First-principles data

* InSi$_{11}$Y$_{20}$ [Amm2]: r2SCAN meta-GGA mean atomic volume 25.1 Å³/atom
* α-CrO$_4$Sr$_2$: r2SCAN meta-GGA mean atomic volume 12.8 Å³/atom [measured: CrO4Sr2 (Pna21): volume = 14.80 Å³/atom (diffraction)]
* TaVW [I4mm]: r2SCAN meta-GGA mean atomic volume 15.7 Å³/atom
* HfN$_3$Zr$_2$ [Immm]: r2SCAN meta-GGA mean atomic volume 11.9 Å³/atom
* AlGeO$_3$ [P$\bar{3}$1m]: r²SCAN+rVV10 mean atomic volume 11.6 Å³/atom
* Ir$_5$Pd [Cmmm]: r2SCAN meta-GGA mean atomic volume 14.3 Å³/atom
* CaFe$_4$KP$_4$ [P4/mmm]: r2SCAN meta-GGA mean atomic volume 17.2 Å³/atom
* SrGa2Ge2 [P-3m1]: r2SCAN meta-GGA mean atomic volume 23.2 Å³/atom
* Sc2SnSb [Cmcm]: r2SCAN meta-GGA mean atomic volume 24.7 Å³/atom
* AsGe$_2$Hg$_2$P$_3$ [C2]: r2SCAN meta-GGA mean atomic volume 23.1 Å³/atom
* RbCu3S2 [C2/m]: r2SCAN meta-GGA mean atomic volume 18.6 Å³/atom
* AsGeW [C2/m]: DFT-LDA mean atomic volume 16.3 Å³/atom
* AcMnO$_3$ [Pm$\bar{3}$m]: r²SCAN+rVV10 mean atomic volume 12.3 Å³/atom
* Ge$_2$MnRh$_4$ [R$\bar{3}$m]: r2SCAN meta-GGA mean atomic volume 14.5 Å³/atom
* AlCo$_6$Fe$_5$ [Immm]: r2SCAN meta-GGA mean atomic volume 11.4 Å³/atom
* pyrochlore La$_2$O$_7$Sn$_2$: r²SCANh mean atomic volume 13.9 Å³/atom